First-principles data

In the lab, CoFe (Pm-3m) at ambient pressure shows an ordered moment of 2.9 μB (for Fe, ordered alloy, neutron diffraction and magnetometer). DFT-LDA gives α′-CoFe (under 3 GPa) a density of states within about 0.2 eV of the Fermi energy of 0.899 states/eV per atom, a spin polarization near the Fermi level of -68.52 % and a maximum local spin moment of 2.516 Bohr magnetons.

r²SCAN predicts that cubic Ca3 Pb1 (Pm-3m) ((110) biaxial strain, ε = +2%) (remark: doubtful: the average over energy may be far from the value at the Fermi level itself, and can even change the other way) has a density of states within about 0.2 eV of the Fermi energy of 0.435 states/eV per atom and an average Fermi velocity of 1.429 10⁵ m/s.

r²SCAN predicts that tetragonal O6 Sn1 W1 Yb1 (P4mm) (under 6 GPa) has a density of states within about 0.2 eV of the Fermi energy of 0.657 states/eV per atom.

GGA-PBEsol predicts that rhombohedral Ca3 Cd1 In3 Pb1 (R-3m) (fixed Ca3La3CdPb cell) has a density of states within about 0.2 eV of the Fermi energy of 0.649 states/eV per atom.

LAK predicts that hexagonal ReB2 (P6_3/mmc) (under 2 GPa) has a density of states within about 0.2 eV of the Fermi energy of 0.199 states/eV per atom.

GFN1-xTB (tight binding) predicts that orthorhombic C1 Ge1 Si4 (Imm2) (uniaxial strain ε = -3% along [100]) has a density of states within about 0.2 eV of the Fermi energy of 0.065 states/eV per atom, a strain-induced change in total energy of 8.635 meV atom⁻¹ and a tension-positive uniaxial stress of -4.995 GPa.

r²SCAN gives cuprostibite (Cu2Sb) (uniaxial strain ε = -1.5% along [110]) a density of states within about 0.2 eV of the Fermi energy of 0.272 states/eV per atom, a strain-induced change in total energy of 0.964 meV atom⁻¹ and a tension-positive uniaxial stress of -1.363 GPa.

Measurements on Ni0.5Pt0.5 (alloy, Fm-3m) find an ordered moment of 0.28 μB (for Ni, magnetic diffuse neutron scattering). GGA-PBE gives monoclinic Ni1 Pt1 (P2) a density of states within about 0.2 eV of the Fermi energy of 1.563 states/eV per atom, a spin polarization near the Fermi level of -58.17 % and a maximum local spin moment of 0.810 Bohr magnetons.

GGA-PBEsol predicts that W2SiGe3 (Cm) has a density of states within about 0.2 eV of the Fermi energy of 0.511 states/eV per atom.

rev-vdW-DF2 gives orthorhombic Ni1 Si1 (Pmmn) (remark: doubtful: it relaxed to a cell whose proportions differ from the given one's by over 8%) a density of states within about 0.2 eV of the Fermi energy of 0.296 states/eV per atom and an average Fermi velocity of 5.684 10⁵ m/s.

revPBE predicts that rock-salt TiN (Fm-3m) (+1.5% uniaxial strain along [111], other dimensions held) has a density of states within about 0.2 eV of the Fermi energy of 0.417 states/eV per atom and an average Fermi velocity of 7.081 10⁵ m/s.

r²SCAN predicts that a sheet of InNbS3 (remark: doubtful) has a density of states within about 0.2 eV of the Fermi energy of 0.345 states/eV per atom.

GGA-PBEsol gives a sheet of Nb1 S1 Se1 a density of states within about 0.2 eV of the Fermi energy of 0.889 states/eV per atom and an average in-plane Young's modulus of the sheet of 90.23 N/m.

DFT-LDA gives hexagonal C1 Ta1 (P-6m2) (fixed MoC cell) a density of states within about 0.2 eV of the Fermi energy of 0.648 states/eV per atom and an average Fermi velocity of 4.497 10⁵ m/s.

GGA-PBEsol predicts that tetragonal Bi2 Ga2 In1 P1 (I-4m2) (biaxially strained by +3% in the (001) plane, cell otherwise fixed) has a density of states within about 0.2 eV of the Fermi energy of 0.173 states/eV per atom, a strain-induced change in total energy of 15.44 meV atom⁻¹ and an average in-plane stress (tensile positive) of 2.725 GPa.

GGA-PBE predicts that orthorhombic Cu1 Ni2 Sn1 (Amm2) (under 6 GPa) has a density of states within about 0.2 eV of the Fermi energy of 0.603 states/eV per atom.

MS2 predicts that orthorhombic Mo1 N2 Ti3 (Imm2) (uniaxial strain ε = +1.5% along [010]) has a density of states within about 0.2 eV of the Fermi energy of 0.708 states/eV per atom.

PBE+rVV10L predicts that 1T-RhTe2 ((0001) biaxial strain, ε = -1.2%) has a density of states within about 0.2 eV of the Fermi energy of 0.538 states/eV per atom, an average Fermi velocity of 6.305 10⁵ m/s, a strain-induced change in total energy of 2.802 meV atom⁻¹ and an average in-plane stress (tensile positive) of -1.581 GPa.

GGA-PBE predicts that trigonal Mo3 Ni2 Ru1 Si3 (P3m1) ((0001) biaxial strain, ε = +1%) (remark: doubtful) has a density of states within about 0.2 eV of the Fermi energy of 0.289 states/eV per atom.

LAK predicts that tetragonal Gd2 O2 Sb1 (I4/mmm) has a density of states within about 0.2 eV of the Fermi energy of 0.135 states/eV per atom, a spin polarization near the Fermi level of -1.63 % and a maximum local spin moment of 6.710 Bohr magnetons.

RPBE predicts that trigonal Co1 Fe1 Mn1 (P3m1) has a density of states within about 0.2 eV of the Fermi energy of 1.351 states/eV per atom and an average Fermi velocity of 2.953 10⁵ m/s.

GGA-PBEsol gives hexagonal ErSi2 (+2% axial strain along [0001] at fixed cross-section) (remark: doubtful: the cells may be in different spin or electronic states, so their differences needn't come from the stated change) a density of states within about 0.2 eV of the Fermi energy of 3.439 states/eV per atom, an average Fermi velocity of 0.591 10⁵ m/s, a spin polarization near the Fermi level of -90.20 %, a maximum local spin moment of 2.372 Bohr magnetons and a strain-induced change in total energy of 34.69 meV atom⁻¹.

LAK predicts that Ti4NbN5 (R-3m) has a density of states within about 0.2 eV of the Fermi energy of 0.370 states/eV per atom.

PBE+D3(BJ) predicts that rhombohedral Ga1 In1 P1 Sb1 (R3m) (+2.25% axial strain along [0001] at fixed cross-section) has a density of states within about 0.2 eV of the Fermi energy of 0.167 states/eV per atom and an average Fermi velocity of 3.852 10⁵ m/s.